Computed values

compound	symmetry	system	functional	remark	result	experiment
CPSb2Ta4	P-3m1, #164	-	DFT (PBEsol)	-	C33 258.5 GPa; C44 104.3 GPa; Poisson's ratio ν_H in the Hill approximation 0.309; polycrystalline longitudinal elastic wave velocity v_l 4.678 km s⁻¹; polycrystalline shear wave velocity 2.458 km s⁻¹; Debye temperature Θ_D from the average sound velocity 318.9 K	-
Pd2PtAu	P4/mmm	-	r2SCAN meta-GGA	-	minimum optical phonon frequency ω_min at the Γ point (imaginary modes negative) 69.46 cm⁻¹	-
CuLaMgP2	P3m1, #156	-	PET-MAD-S 1.6+D3(BJ) (machine-learned potential)	-	average volume per atom 20.3 A^3/atom	-
AgAl2IS3	Cm, #8	-	r2SCAN meta-GGA	-	effective mass of electrons 0.27 mₑ	-
Bi2KMg4Sb	P4/mmm, #123	under uniaxial strain of +2.4% in the [001] direction, other dimensions fixed	LAK	-	strain energy 1.952 meV per atom; uniaxial tensile stress (negative in compression) 0.816 GPa	-
Ag2HgSiSe4	I-42m	+4.5% shear strain between [110] and [001]	PET-MAD-S 1.6 (machine-learned potential)	without LO-TO splitting	top zone-centre optical mode 398 cm⁻¹	-
CuRuCo4Ni4	P2/m	-	HSE06 hybrid DFT	doubtful: the cell isn't fully relaxed	average volume per atom 11.8 A^3/atom	-
SSe3Zr2	Pm, #6	-	r2SCAN+D3(BJ)	-	average volume per atom 24.9 A^3/atom	-
AlLaZn	Imma, #74	-	DFT (PBEsol)	-	intrinsic resistivity at 300 K 31.9 uOhm cm	-
InCu2Sn4	R-3m	+2% biaxial strain in the (11-20) plane	PET-OMAD-S (machine-learned potential)	without LO-TO splitting	top zone-centre optical mode 152 cm⁻¹	-
Bi2O5Zr	Cmc21, #36	-	PET-OMat-S (machine-learned potential)	-	Voigt–Reuss–Hill shear modulus 29.19 GPa; Young's modulus E in the Hill approximation 60.10 GPa; Poisson's ratio ν_H in the Hill approximation 0.029; polycrystalline longitudinal elastic wave velocity v_l 2.920 km s⁻¹; polycrystalline shear wave velocity 2.034 km s⁻¹; Debye temperature Θ_D from the average sound velocity 254.3 K	-
cubic CeO2	-	biaxially strained by +2% in the (001) plane, cell otherwise fixed	r2SCAN meta-GGA	-	calculated band gap 1.99 eV	unstrained CeO2 (Fm-3m): band gap = 3.2 eV (approximate value)
scheelite-type O4ScV	I41/a, #88	+0.75% isotropic strain within the (001) plane	MS-B86bl	-	average volume per atom 10.9 A^3/atom	unstrained O4ScV (I41/amd): volume = 11.72 Å³/atom (diffraction)
Cd2PbRb2Se4	C2/m, #12	under uniaxial strain of +1% in the [010] direction	PET-OMat-S+D3(BJ) (machine-learned potential)	-	average volume per atom 30.8 A^3/atom	-
CaMnP2V	I-4m2, #119	-	HSE06 hybrid DFT	doubtful: it includes the strain energy of another functional's geometry	formation energy per atom -0.81 eV/atom	-
Li2InAlSe4	I-4	-	r2SCAN meta-GGA	-	a-axis length 5.931 Å; c lattice constant 11.24 Å; calculated density 3.959 g cm⁻³; mean NN distance 2.461 Å; average distance from Se to its 4 nearest neighbors 2.527 Å	-